Simulation summary

As measured, SiO2 (P42/mnm) has a volume of 7.75 Å³/atom (diffraction). Calculations on stishovite (SiO2) in P42/mnm with MACE-MPA-0 (machine-learned potential) yield a mean atomic volume of 8.1 Å3/atom. Calculations on ZrI4 in P2/c ([100] axis strained uniaxially by +1.2%) with DFT-LDA yield a mean atomic volume of 38.3 Å3/atom. Calculations on CoNiSi4 in R-3m (biaxially strained by -1% in the (10-10) plane) with GFN1-xTB (tight binding) yield a mean atomic volume of 14.1 Å3/atom. Measurements on Ce2Zn17 (R-3m) find a volume of 16.68 Å³/atom (diffraction). Calculations on Ce2Zn17 in R-3m with PET-OMat-S (machine-learned potential) yield a mean atomic volume of 16.5 Å3/atom.